DFT results

| formula | space group | system | functional | remark | result | experiment |
|---|---|---|---|---|---|---|
| CsRbMg$_3$SiAs$_4$ | P2 | - | r2SCAN | - | average distance from Rb to its 20 nearest neighbors 4.119 Å; average distance from Cs to its 20 nearest neighbors 4.120 Å | - |
| Al$_3$PAs$_2$ | I$\bar{4}$m2 | under biaxial strain of +1% in the (001) plane | TPSS | - | calculated E$_{gap}$ 1.5 eV | - |
| ordered GaP$_{0.25}$As$_{0.25}$Sb$_{0.5}$ | Pmm2 | - | MS1 | doubtful: the gap is so narrow that the bands may be inverted | direction-averaged hole mass m$_h$ (harmonic mean) 0.062 m0 | - |
| NaRhF6 | R-3 | -1.6% biaxial strain in the (0001) plane | MS0 | - | N(E) within ~0.2 eV of E$_F$ 0.619 states/eV per atom; spin polarization near the Fermi level -100 %; largest local spin magnetic moment μ$_{spin}$ 1.198 Bohr magnetons | - |
| Cs$_2$OsO$_2$F$_4$ | C2/m | [001] axis strained uniaxially by -2.4% | OFR2 | - | calculated E$_{gap}$ 1.3 eV | - |
| BeCuSb | R$\bar{3}$m | - | PET-OMAD-S (machine-learned potential) | without LO-TO splitting | top zone-centre optical mode 465 cm-1 | - |
| ordered ZnS$_{0.2}$Se$_{0.6}$Te$_{0.2}$ | R3m | - | PET-MAD-S 1.6 (machine-learned potential) | - | atomic volume 23 Å^3/atom | - |
| Si$_4$GePd$_3$ | R3 | - | r2SCAN | - | density ρ 6.861 g/cc; average nearest-neighbor distance 2.510 Å; a-axis length 7.577 Å; unit-cell parameter c 7.362 Å; mean distance d$_{avg}$ of the 4 nearest atoms from the Pd site 2.524 Å | - |
| Pb$_2$SrS$_3$ | P$\bar{3}$m1 | - | MACE-MPA-0 (machine-learned potential) | - | atomic volume 27 Å^3/atom | - |
| TaVRu$_2$ | P4/mmm | fixed ZrVRu$_2$ cell | HSE12s | without LO-TO splitting | top zone-centre optical mode 240 cm-1 | - |
| MgBe2ZnS4 | P-42m | - | PBEsol | - | wavenumber of the lowest-lying optical phonon at the Brillouin zone centre (negative if imaginary) 111.7 cm-1 | - |
| ordered InTeBr$_{0.5}$I$_{0.5}$ | Cm | - | r2SCAN+D3(BJ) | - | enthalpy of formation -0.7 eV/atom | - |
| Mo$_2$B$_3$ | Imm2 | - | AM05 | - | atomic volume 10 Å^3/atom | - |
| HfTiN$_2$O | I4mm | - | r2SCAN | - | enthalpy of formation -2.4 eV/atom | - |
| CaMn2Bi2 | P-3m1 | - | PBEsol | not the ground state | N(E) within ~0.2 eV of E$_F$ 1.186 states/eV per atom; spin polarization near the Fermi level -51.04 %; largest local spin magnetic moment μ$_{spin}$ 4.010 Bohr magnetons | ordered moment 3.85 μB (trigonal CaAl2Si2-type, for Mn, neutron diffraction) |
| silicon carbide | Cmmm | - | r2SCAN+D3(BJ) | - | atomic volume 14 Å^3/atom | SiC (R3m): volume 10.33 Å³/atom (diffraction) |